- Zn2Cd4Se3Te3 in Cm, -2.4% [010] uniaxial strain: Stillinger-Weber (force field) volume 29 Å³/atom
- In2PAs in P3m1: MACE-MPA-0 (machine-learned potential) volume 28 Å³/atom
- NiFeB2 in Pmc21, -2.25% [100] uniaxial strain: PBEsol (remark: doubtful) density of states within about 0.2 eV of the Fermi level 0.379 states/eV per atom
- Ti2ZrHfSi8 in Cm: PET-MAD-S 1.6 (machine-learned potential) volume 15 Å³/atom
- CdHgZnS3 in P3m1, -3.6% biaxial strain in the (0001) plane: PBEsol volume 22 Å³/atom
- GaNbO4 in Cmmm: PBE volume 11 Å³/atom [lab value: GaNbO4 (C2): volume = 12.59 Å³/atom (diffraction)]
- NiCoGe4 in P4/nmm, in the unit cell of CoNiSi4: r2SCAN density of states within about 0.4 eV of the Fermi level 0.229 states/eV per atom
- TiNbSr2O6 in P4/mmm, -0.5% biaxial strain parallel to (001): AM05+U density of states within about 0.2 eV of the Fermi level 0.189 states/eV per atom